Task: estimate the HSE06@PBE result for CdInGaSe<sub>4</sub> in I-4, no. 82 ((110)-plane biaxial strain: -3%).
Answer: calculated minimum direct band gap 1.827 eV

Task: estimate the GGA-PBEsol result for tetragonal SrC<sub>2</sub>.
Answer: lowest zone-center optical phonon frequency (negative if imaginary) 194.8 cm^-1, mean high-frequency relative permittivity 3.721, isotropically averaged refractive index n(λ → ∞) 1.929 and optical anisotropy Δn (n<sub>e</sub> − n<sub>o</sub>) 0.200

Q: What does revPBE give for MnCoPdNi in Pmm2, no. 25?
A: The magnetic moment per atom is 1.58 μ_B/atom.

Q: What does rVV10 give for Be2Hf2AlSb in P-6m2 (+1.6% biaxial strain in the (0001) plane, other dimensions held)?
A: The mean density of states in a window of roughly ±0.2 eV centred on E<sub>F</sub> is 0.179 states/eV per atom.

Q: What does PET-MAD-S 1.6 (machine-learned potential) give for a freestanding sheet of TiSe<sub>2</sub> (both in-plane lattice constants changed by +1.5%) (remark: without LO-TO splitting)?
A: The highest phonon wavenumber at q = 0 (without LO–TO splitting) is 303 cm^-1.

Q: What does LAK give for Pb2MnHgO4 in P4/mmm?
A: The max. atomic spin moment m<sub>s</sub> is 2.806 μB.

Q: What does GGA-PBE give for InAl<sub>3</sub>O<sub>6</sub> in Cm, no. 8?
A: The calculated electronic band gap is 2.91 eV.

Q: What does GGA-PBEsol give for MgLa<sub>6</sub>Ga in P4/mmm, no. 123?
A: The mass density is 6.436 g/cm³, the average nearest-neighbor distance ⟨d<sub>NN</sub>⟩ is 3.430 Å, the a-axis lattice constant is 4.929 Å, the cell length c is 9.848 Å and the mean distance d<sub>avg</sub> of the 12 nearest atoms from the Ga site is 3.436 Å.

Q: What does PBE0@PBE give for Pb<sub>2</sub>SeTe in R-3m, no. 166?
A: The calculated electronic band gap is 1.28 eV.
In the lab, PbSe0.5Te0.5 (alloy, Fm-3m) shows a band gap of 0.3 eV (300 K, optical gap).

Task: estimate the PET-OMat-S (machine-learned potential) result for K3NaHg8 in P3m1.
Answer: volume per atom 31.3 Å3/atom

Q: What does r²SCAN give for Ti<sub>2</sub>TaAlRu<sub>4</sub> in P4/mmm, no. 123?
A: The mean density of states in a window of roughly ±0.2 eV centred on E<sub>F</sub> is 0.152 states/eV per atom.

Task: estimate the GGA-PBE result for ZrW in Cmmm, no. 65.
Answer: mean density of states in a window of roughly ±0.2 eV centred on E<sub>F</sub> 1.246 states/eV per atom, Fermi-surface average of v<sub>F</sub> 5.014 10⁵ m/s, G<sub>Hill</sub> 47.75 GPa, isotropic Young's modulus in the Voigt–Reuss–Hill (VRH) scheme 130.9 GPa, VRH Poisson's ratio 0.371 and longitudinal acoustic velocity (polycrystalline average) 4.361 km/s